Ca-Au-Bi compound CaAu6Bi2 [P3m1] by r2SCAN => bulk modulus B_0 101 GPa
Pr-Au-Sn compound PrAuSn [P6_3mc] by r2SCAN => bulk modulus B_0 80 GPa
zinc cobalt iron oxide ZnCoFe4O8 [R3m] by r2SCAN+U => bulk modulus B_0 188 GPa
LaPd7Cu5 [Imm2] by r2SCAN => bulk modulus B_0 151 GPa
Cr-Ir compound CrIr3 [P-6m2] by r2SCAN => bulk modulus B_0 288 GPa
Zr-Au-In compound Zr4AuIn3 [P4/mmm] by r2SCAN => bulk modulus B_0 108 GPa
Tl2HfSeS2 [P21/m] by r2SCAN+rVV10 => bulk modulus B_0 37 GPa
MnPa4O10 [I4/m] by r2SCAN+U => bulk modulus B_0 196 GPa
Sr-Zn-Al compound Sr2ZnAl [Amm2] by r2SCAN+rVV10 => bulk modulus B_0 30 GPa
calcium magnesium selenide Ca3MgSe4 [P4/mmm] by r2SCAN => bulk modulus B_0 54 GPa
Zr3ZnN [Cmcm] by r2SCAN+rVV10 => bulk modulus B_0 145 GPa
samarium scandium silicide SmScSi [I4/mmm] by r2SCAN => bulk modulus B_0 75 GPa
cerium ruthenium carbide CeRuC2 [Cmcm] by r2SCAN => bulk modulus B_0 180 GPa
barium vanadium oxide BaV3O8 [P2_1/m] by r2SCAN+U => bulk modulus B_0 73 GPa
magnesium gallium nitride Mg3GaN [Pm-3m] by r2SCAN => bulk modulus B_0 81 GPa
Mg4Te3S [R3m] by r2SCAN+rVV10 => bulk modulus B_0 42 GPa
SiSe2 [P4_2/nmc] by r2SCAN+rVV10 => bulk modulus B_0 33 GPa
barium praseodymium vanadium oxide Ba2PrV3O11 [P2_1/c] by r2SCAN+U => bulk modulus B_0 70 GPa
vanadium molybdenum oxide V3MoO6 [R32] by r2SCAN+rVV10 => bulk modulus B_0 218 GPa
La3GaSe6 [Cmc21] by r2SCAN => bulk modulus B_0 51 GPa
L12 LaPd3 [Pm-3m] by r2SCAN => bulk modulus B_0 119 GPa
hafnium indium oxide Hf3InO [Cmcm] by r2SCAN => bulk modulus B_0 140 GPa
LaTaO4 [Cmc21] by r2SCAN => bulk modulus B_0 140 GPa
chernovite (YAsO4) by r2SCAN => bulk modulus B_0 138 GPa; vs expt.: bulk modulus 142 GPa (zircon, powder, 300 K, high-pressure XRD)